formula & symmetry & expt. & theory & shear modulus G [GPa] & elastic modulus [GPa] & Poisson's ratio & mass density [g/cm³] & B [GPa] & elastic anisotropy (universal index) \\
\hline
As2 Ba1 Pd1 Pt1 & No. 139 & - & r2SCAN & 41.0 & 107 & 0.31 & 9.25 & 94.2 & 0.04 \\
Cd4BeS5 & I-4 & - & r2SCAN & 23.1 & 62.2 & 0.34 & 4.54 & 66.3 & 0.90 \\
Au3 Ga2 Pd2 & No. 12 & - & r2SCAN & 18.5 & 52.8 & 0.43 & 13.9 & 118 & 10 \\
LaScGe2O7 & C2 & - & r2SCAN & 49.5 & 131 & 0.32 & 4.85 & 115 & 1.4 \\
Au1 Ca1 In1 Mg1 & No. 36 & - & r2SCAN & 26.9 & 69.7 & 0.30 & 6.67 & 56.7 & 0.61 \\
Al3 Ho1 & No. 166 & Al3 Ho1 (cubic, Pm-3m): density 5.324 g/cm³ (X-ray density) & r2SCAN & 67.6 & 160 & 0.18 & 5.41 & 82.6 & 0.11 \\
Hf3NbIn2 & Cmmm & - & r2SCAN & 51.6 & 135 & 0.31 & 11.4 & 119 & 1.3 \\
SmTl3 & Pm-3m & - & r2SCAN & 20.0 & 53.5 & 0.34 & 11.7 & 54.6 & 0.16 \\
Ba2 S1 Sb2 Sc2 & No. 139 & - & r2SCAN+rVV10 & 25.6 & 64.5 & 0.26 & 5.03 & 43.2 & 1.4 \\
Ti2Co7 & Fmmm & - & r2SCAN & 78.2 & 205 & 0.31 & 7.83 & 179 & 0.49 \\
Bi2 O6 Sc1 Y1 & No. 146 & - & r2SCAN & 29.8 & 77.6 & 0.30 & 7.24 & 62.0 & 2.3 \\
B3 V1 & No. 166 & - & r2SCAN & 235 & 550 & 0.17 & 4.46 & 276 & 0.06 \\
As1 Ge2 P3 Zn2 & No. 5 & - & r2SCAN & 52.3 & 129 & 0.23 & 4.49 & 80.6 & 0.47 \\
Ca2 Ge3 Rh4 Zn1 & No. 115 & - & r2SCAN & 39.3 & 107 & 0.36 & 7.27 & 126 & 0.22 \\
In1 S4 Sn2 & No. 65 & - & r2SCAN & 27.0 & 69.2 & 0.28 & 4.71 & 52.7 & 0.66 \\
Ga4 Ir1 Pd3 & No. 146 & - & r2SCAN & 54.0 & 146 & 0.35 & 11.2 & 167 & 0.02 \\
bixbyite-type samarium sesquioxide & - & Young's modulus 183 GPa (cubic), density 7310 kg/m³, or 7.31 g/cm³ (cubic), bulk modulus 116 GPa (powder, equation of state); Sm2O3 (C2/m): shear modulus 54.8 GPa (polycrystal, room-temperature moduli extrapolated linearly to zero porosity); Sm2O3 (phase not stated): Poisson's ratio 0.32 (293 K) & r2SCAN & 57.6 & 152 & 0.32 & 7.09 & 141 & 0.14 \\
Co1 Pt4 & No. 139 & - & r2SCAN & 82.6 & 224 & 0.35 & 19.2 & 253 & 0.98 \\
Bi2Cu2O2SeS & P4mm & - & r2SCAN & 35.3 & 93.5 & 0.32 & 8.54 & 86.5 & 0.35 \\
Sc5 Si6 Y5 & No. 38 & - & r2SCAN & 65.4 & 155 & 0.19 & 3.95 & 81.7 & 0.11 \\
Bi6 Ca1 La5 & No. 12 & - & r2SCAN+rVV10 & 23.0 & 59.8 & 0.30 & 7.63 & 49.4 & 2.5 \\
N1 Sr4 Te2 & No. 139 & - & r2SCAN+rVV10 & 17.4 & 45.5 & 0.30 & 4.77 & 38.1 & 1.3 \\
La4 Ru1 Zn1 & No. 216 & - & r2SCAN & 12.8 & 35.2 & 0.38 & 6.97 & 47.9 & 0.06 \\
B2 Co2 Rh1 Y1 & No. 65 & - & r2SCAN & 127 & 318 & 0.25 & 7.95 & 210 & 0.18 \\